Calculated properties

| crystal | symmetry | case | measured | method | remark | result |
|---|---|---|---|---|---|---|
| trigonal MgMn3SSe3 | P3m1 | - | - | WC | - | maximum local spin moment 4.260 μB |
| K2TiN2 | P-3m1 | +1.2% biaxial strain in the (0001) plane | - | r2SCAN | - | DOS near EF (about ±0.2 eV) 0.471 states/eV per atom; strain energy Es 2.937 meV/atom; mean biaxial stress (tension positive) 2.113 GPa |
| monoclinic HfMnSe4 | C2/m | - | - | rVV10 | - | cell volume per atom 23.7 Å³/atom |
| orthorhombic CClN | Imm2 | - | - | HSE06+D3 | - | calculated density 1.483 g/cm^3; average distance from each atom to its closest neighbor 1.306 Å; cell parameter a 3.949 Å; lattice parameter b 6.182 Å; lattice constant c 5.639 Å; average distance from the Cl site to its first coordination shell 1.606 Å |
| orthorhombic SiP | Cmc21 | - | a = 3.526, b = 20.563, c = 13.666 Å (293 K, diffraction, on the paper's own axes), density 2.4 g/cm³ (powder) | r2SCAN+D3(BJ) | - | cell parameter a 3.511 Å; lattice parameter b 20.44 Å; lattice constant c 13.68 Å; calculated density 2.397 g/cm^3; average distance from each atom to its closest neighbor 2.256 Å; minimum nearest-neighbour distance for Si 2.250 Å |
| rhombohedral BiPS6Sn | R3 | under biaxial strain of +3% in the (0001) plane, other dimensions fixed | - | rev-vdW-DF2 | - | strain energy Es 15.19 meV/atom; mean biaxial stress (tension positive) 3.554 GPa |
| orthorhombic Cl2ORu | Immm | P = 4 GPa | - | vdW-DF-cx | - | computed band-gap energy 0.00 eV |
| cubic NiPt7 | Fm-3m | ferromagnetic order | - | LDA | - | computed band-gap energy 0.00 eV |
| orthorhombic CoCu3 | Cmmm | - | - | optPBE-vdW | - | DOS near EF (about ±0.2 eV) 0.671 states/eV per atom; average band velocity magnitude at EF 3.499 10⁵ m/s; spin polarisation in the vicinity of the Fermi level -45.02 %; maximum local spin moment 1.273 μB; atomic orbital magnetic moment (most magnetic element) 0.086 μB |
| orthorhombic Al3As2BN2 | Cmm2 | - | - | PET-OMat-S (machine-learned potential) | - | cell volume per atom 14.1 Å³/atom |
| orthorhombic ordered Hf2Fe2CuRhAl0.5In1.5 | Fmm2 | (001)-plane biaxial strain: +0.5% | - | HSE06 | - | net magnetic moment μ 0.33 μ_B/atom |
| rhombohedral CsErS2 | R-3m | - | - | r2SCAN+SOC | - | maximum local spin moment 2.840 μB; maximum absolute m_orb over all atomic sites 0.950 μB |
| Fe3Au5 | Cmmm | - | - | r2SCAN | - | ΔHf 0.12 eV atom⁻¹ |
| trigonal GeMgSe3Zn | P3m1 | P = 1.5 GPa | - | SCAN+rVV10 | - | cell volume per atom 20.0 Å³/atom |
| trigonal As2Ga3N | P3m1 | - | - | OFR2 | - | ΔHf -0.19 eV atom⁻¹ |
| orthorhombic ordered MnSe0.5Te0.5 | Pmmn | - | - | BLYP | not the ground state | net magnetic moment μ 2.38 μ_B/atom |
| monoclinic ordered Cs2Cd0.5Zn0.5Sn | C2/m | - | - | PBEsol | - | calculated density 4.585 g/cm^3; average distance from each atom to its closest neighbor 3.265 Å; cell parameter a 8.408 Å; lattice parameter b 11.84 Å; lattice constant c 6.889 Å; conventional unit-cell parameter β 90.64 deg |
| C10H10F4N2Pt | C2/m | - | - | GW (G0W0 from HSE06) | - | computed smallest direct gap 3.456 eV |
| orthorhombic ordered SnCdTe0.75Se1.25 | Cmm2 | - | - | rev-vdW-DF2 | - | cell volume per atom 30.8 Å³/atom |
| orthorhombic AgHfS4Sc | Imma | - | - | PET-MAD-S 1.6 (machine-learned potential) | - | lowest optical phonon frequency at Γ (imaginary shown as negative) 58.58 cm^-1 |
| tetragonal CoTa | P4/mmm | - | - | HSE06 | doubtful: a missing or small moment may come from starting with too little spin, or none | DOS near EF (about ±0.2 eV) 0.739 states/eV per atom; average band velocity magnitude at EF 5.687 10⁵ m/s |
| orthorhombic ordered NiAl0.5In0.5 | Pmma | - | - | BEEF-vdW | - | computed band-gap energy 0.00 eV |
| trigonal Cd3Pb2S6Sn | P3m1 | cell parameters taken from Pb2Cd3SnSe6 | - | PBEsol | doubtful: this method may have relaxed the cell to another structure than the given one | median photon energy of the optical transitions 2.842 eV |
| wurtz-stannite copper zinc germanium selenide | - | - | Cu2ZnGeSe4 (I-42m): Debye temperature 260 K (polycrystal, from elastic constants, from ultrasonic pulse-echo speeds of sound) | PET-OMat-S (machine-learned potential) | - | shear modulus (VRH average) 27.80 GPa; Hill Young's modulus EH 72.10 GPa; isotropic Poisson ratio (VRH) 0.297; longitudinal sound velocity vl (polycrystalline) 4.238 km/s; transverse acoustic velocity vT in polycrystalline form 2.279 km/s; Debye characteristic temperature from elastic data 268.2 K |
| orthorhombic NiS2 (nickel disulfide) | Pnnm | - | - | PBEsol | - | Debye characteristic temperature from elastic data 402.5 K |
| trigonal selenium | - | - | band gap 1.79 eV | LDA | doubtful: it relaxed to a cell whose proportions differ from the given one's by over 8% | computed band-gap energy 0.19 eV |
| ZrTaMo2S8 | Pmm2 | +2% biaxial strain in the (010) plane | - | GFN1-xTB (tight binding) | doubtful: it relaxed to a cell whose proportions differ from the given one's by over 8% | DOS near EF (about ±0.4 eV) 0.629 states/eV per atom; strain energy Es 7.746 meV/atom; mean biaxial stress (tension positive) 3.236 GPa |
| triclinic C20H14N2 | P-1 | - | - | rVV10 | doubtful: the cell isn't fully relaxed | computed smallest direct gap 2.059 eV |
| monoclinic ordered SnS0.625Se0.125Te0.25 | P2/m | cell parameters taken from Pb8S5SeTe2 | - | r2SCAN | - | average distance from each atom to its closest neighbor 2.866 Å; mean Sn-site bond distance (CN = 6) 3.078 Å |
| orthorhombic Au2KPSe4 | I222 | - | - | PBEsol | doubtful | mean electronic dielectric constant ε∞ 7.932; directionally averaged long-wavelength refractive index 2.816 |
| monoclinic Sr2Nb2O7 (strontium pyroniobate) | C2/m | - | - | SevenNet-0 (machine-learned potential) | - | K0 72 GPa |
| rhombohedral Sn2Te3 | R-3m | - | - | rVV10 | - | ΔHf -0.16 eV atom⁻¹ |